- C6H6KNaO7 (P-1): r²SCAN+rVV10 average volume per atom 10.2 Å³/atom; vs experiment: volume = 10.74 Å³/atom (diffraction)
- CeIrI (P-3m1): r²SCAN+rVV10 largest sphere-integrated spin magnetic moment 0.99 μB
- MnCu14Au (Amm2): DFT (r2SCAN) magnetic moment 0.00 μB/atom
- Zr2Rh2Ga3 (C2/m): DFT (r2SCAN) ε2 at 3 eV excluding the intraband (Drude) term 14, ε2 at 5 eV excluding the intraband (Drude) term 11
- BaZn2Ga6 (P4/mmm): DFT (r2SCAN) Ba 5d partial density of states at the Fermi level per eV per Ba atom 0.28, Zn 3d partial density of states at the Fermi level per eV per Zn atom 0.009, Ga 4s partial density of states at the Fermi level per eV per Ga atom 0.080, Ga 4p partial density of states at the Fermi level per eV per Ga atom 0.26
- Tl2AgPdCl6 (I4/m): hybrid DFT (HSE06) calculated band gap in one spin channel 1.62 eV
- C6H12Li2O12S2 (P-1): r²SCAN+rVV10 Vzz at the Li nucleus -0.046 ×10²¹ V/m², electric field gradient asymmetry η at the lithium nucleus 0.44, absolute value of eQV_zz/h at the lithium nucleus 0.045 MHz, highest nuclear quadrupole resonance frequency of lithium 0.023 MHz, Vzz at the S nucleus -1.47 ×10²¹ V/m², electric field gradient asymmetry η at the sulfur nucleus 0.31
- Pd2In2Al (P-3m1): DFT (r2SCAN) ε2 at 3 eV excluding the intraband (Drude) term 14, ε2 at 5 eV excluding the intraband (Drude) term 7.5
- 4H-SrMnO3 (P63/mmc): r²SCAN+U single-crystal elastic constant C11 257 GPa, single-crystal elastic constant C12 80.5 GPa, single-crystal elastic constant C13 68.8 GPa, single-crystal elastic constant C33 314 GPa, single-crystal elastic constant C44 63.5 GPa
- ScZn2 (P-62m): DFT (r2SCAN) formation energy -0.39 eV per atom
- C13H20BrNO4 (P-1): r²SCAN+rVV10 mean net atomic charge of C from Bader analysis 0.38 e, mean net atomic charge of H from Bader analysis 0.07 e, mean net atomic charge of O from Bader analysis -1.20 e, mean net atomic charge of N from Bader analysis -1.25 e, mean net atomic charge of Br from Bader analysis -0.21 e
- LiSrRhF6 (P312): DFT (r2SCAN) formation energy -2.94 eV per atom
- CaY2Sn2 (P4/mbm): DFT (r2SCAN) bulk modulus B0 58 GPa
- ScZrMoO6 (P42nm): r²SCAN+U shifted to the HSE06 gap calculated blueshift of the absorption onset from the bandgap 0.11 eV, direct optical absorption onset E_onset at 10 μm⁻¹ 3.62 eV, direct absorption coefficient at 589 nm 0.19 per μm, theoretical maximum power conversion efficiency of a 0.5 μm thick solar cell from direct absorption 13.5 %
- Hf2Cu2Zn15 (R-3m): DFT (r2SCAN) bare Drude plasma energy 4.24 eV, minimum principal-axis bare plasma energy ħω_p,min 4.14 eV, lowest plasmon excitation energy 13.44 eV, solar-weighted absorptance of an optically thick sample 40 %, light transmittance τv of a 10 nm layer 21 %, hyperbolic spectral bandwidth Δ(ħω) 0.00 eV
- Nb6IrPt (Pm-3): DFT (r2SCAN) shear modulus μ 97.3 GPa, Young's modulus 255 GPa, Poisson's ratio (μ) 0.31, crystal density 11.4 g/cm³, B 225 GPa, elastic anisotropy (universal index) 0.44